According to r2SCAN meta-GGA, NaGeSb in P63mc (remark: without LO-TO splitting) has a highest zone-center phonon of 226 cm⁻¹.

At the HSE06 hybrid DFT level, VPd<sub>2</sub> in Immm, orthorhombic (ε_[001] = -0.8%, uniaxial) shows a calculated band gap of 0.0 eV.

At the DFT (PBEsol) level, Pb2Sn2HgS5 in Cm shows a lowest optical phonon at the zone centre (negative if imaginary) of 26.56 cm⁻¹.

At the PET-OMAD-S (machine-learned potential) level, Ta<sub>2</sub>WMo in F-43m, cubic shows a bulk modulus of 228 GPa.

According to BEEF-vdW, BaCu3O4 in Cmmm (+1% biaxial strain in the (010) plane) has a calculated band gap of 0.0 eV.

At the HSE06 hybrid DFT level, SrMg<sub>2</sub>Sb<sub>2</sub> in P-3m1, trigonal shows a calculated band gap of 1.5 eV.

According to B1WC, hafnium oxysulfide in P4/nmm, tetragonal has a calculated smallest direct gap of 1.984 eV.

According to vdW-DF3-opt2, Hf2WIn in P4/mmm has a density of states within about 0.2 eV of the Fermi level of 0.522 states/eV per atom and a mean Fermi velocity of 4.551 10⁵ m/s.

According to SG4, BaCuIn in P-6m2, hexagonal has a formation energy of -0.1 eV per atom.

At the r2SCAN meta-GGA level, Sc4C3 in I-43d shows a lattice constant a of 7.203 Å, a density of 3.837 g/cm³ and a mean distance to the nearest neighbour of 2.251 Å. In experiments on Sc4C3 (I-43d), a = 7.207 Å (anti-Th3P4 type).

According to DFT (PBEsol), CsKSb<sub>2</sub>SSe<sub>3</sub> in P1, triclinic (ε<sub>biax</sub> = -1.5% in the (001) plane) has a volume of 35 Å³ per atom.

According to AM05, Ni<sub>2</sub>As in Fm-3m, cubic has a bulk modulus of 173 GPa.

According to DD-RSH-CAM+SOC, In2GaAlS4 in I-4 has a calculated band gap of 2.3 eV.

At the SevenNet-0 (machine-learned potential) level, FeGa in Pm-3m shows a volume of 12 Å³ per atom. As measured, FeGa (R-3m) has a volume of 13.33 Å³/atom (diffraction).

According to HSE06 hybrid DFT, BaZnGe<sub>3</sub> in I4mm, tetragonal has a formation energy of -0.3 eV per atom.

At the r2SCAN meta-GGA level, Th<sub>2</sub>NPO in P3m1, trigonal shows a density of 9.011 g/cm³, a mean distance to the nearest neighbour of 2.503 Å, a lattice constant a of 4.034 Å, a lattice constant c of 6.865 Å and a mean distance from the P site to its 12 nearest neighbours of 3.240 Å.

According to HSE06 hybrid DFT, RbKSb2S4 in C2 (remark: without LO-TO splitting) has a highest zone-center phonon of 350 cm⁻¹.

According to MS1, tin in I4/mmm, tetragonal has a volume of 37 Å³ per atom. Experiment gives Sn (I41/amd) a volume of 27.06 Å³/atom (298 K, diffraction).

According to r²SCAN+rVV10, rhombohedral lanthanum ferrite in R-3c, rhombohedral has a magnetic moment of 1.0 μB per atom. When LaFeO3 (orthorhombic perovskite, Pnma) is measured, the saturation moment per atom is 0.0088 μB (single crystal, in a saturating field, weak ferromagnetic moment of canted antiferromagnet, bulk).

According to SCAN, HfRh4Zn2Si in P4/mmm has a density of states within about 0.2 eV of the Fermi level of 0.202 states/eV per atom.

According to DFT (PBEsol), RaNaSF in P4/nmm has a lowest optical phonon at the zone centre (negative if imaginary) of 59.44 cm⁻¹, a mean electronic relative permittivity of 3.825, a long-wavelength refractive index (mean over directions) of 1.956 and a birefringence (extraordinary less ordinary index) of -0.078.

At the r2SCAN meta-GGA level, Rh<sub>3</sub>Ag<sub>2</sub>Sb in P-3m1, trigonal (ε<sub>biax</sub> = +1.2% in the (0001) plane) shows a density of states within about 0.2 eV of the Fermi level of 0.847 states/eV per atom, an energy relative to the unstrained cell of 4.565 meV/atom and a mean in-plane stress, positive in tension of 3.777 GPa.

According to TM, LaRhNiZn in R3m has a volume of 19 Å³ per atom.

At the r2SCAN meta-GGA level, YAu2Ga2 in I4/mmm shows a volume of 20 Å³ per atom.